{"formula": "NiO", "case": "nanosheet, biaxially strained in plane by +2%", "xc": "PBE", "magnetization M [μB per atom]": 0.60}
{"formula": "PbZnNCl", "sg": "P3m1", "case": "+3% biaxial strain in the (0001) plane, other dimensions held", "xc": "TASK", "conduction-band effective mass [m_0]": 0.45}
{"formula": "orthorhombic ordered Zr₀.₅Ti₀.₅S₂", "sg": "Pmmn", "xc": "r2SCAN", "hole effective mass (harmonic mean over directions) [m_0]": 0.399}
{"formula": "monoclinic Mn₂AlSb", "sg": "P2₁", "case": "under biaxial strain of +0.8% in the (100) plane", "xc": "PET-OMat-S (machine-learned potential)", "E_strain [meV/atom]": 1.212, "avg. in-plane stress (+ = tension) [GPa]": 1.525}
{"formula": "InAl2P2As", "sg": "P3m1", "case": "+1.12% shear strain between [1-100] and [11-20]", "xc": "HSEsol", "calculated bandgap energy [eV]": 1.30}
{"formula": "Zn2NBr", "case": "sheet, -1% biaxial strain in its plane", "xc": "LDA", "remark": "without LO-TO splitting", "highest Γ-point phonon frequency [1/cm]": 642}
{"formula": "cubic AlNb₃", "sg": "Fm3̄m", "xc": "PET-MAD-S 1.6 (machine-learned potential)", "ΔEf [eV/atom]": -0.14, "experimental value": "AlNb3 (Pm-3n): formation enthalpy = -77 kJ/mol, or -0.2 eV/atom (powder, 298 K, Knudsen effusion vapour pressure)"}
{"formula": "hexagonal ordered Sn₀.₅Ge₀.₅", "sg": "P6₃/mmc", "xc": "AM05", "remark": "doubtful: it relaxed to a cell whose proportions differ from the given one's by over 8%", "DOS within ~0.2 eV of EF [states/eV per atom]": 0.524, "Fermi-surface average of vF [10⁵ m/s]": 10.55}
{"formula": "hexagonal ordered AlSe₀.₅S₀.₅", "sg": "P6̄m2", "xc": "LDA", "hole effective mass (harmonic mean over directions) [m_0]": 0.478}
{"formula": "Zn2SSe", "sg": "P3m1", "xc": "r2SCAN", "calculated minimum vertical band gap [eV]": 1.947}
{"formula": "LuIn3", "sg": "Pm-3m", "xc": "r2SCAN", "volume [Å3/atom]": 23.8, "experimental value": "volume = 23.59 Å³/atom (diffraction)"}
{"formula": "BeCr3Al9", "sg": "P63/mmc", "xc": "PBE", "magnetization M [μB per atom]": 0.00}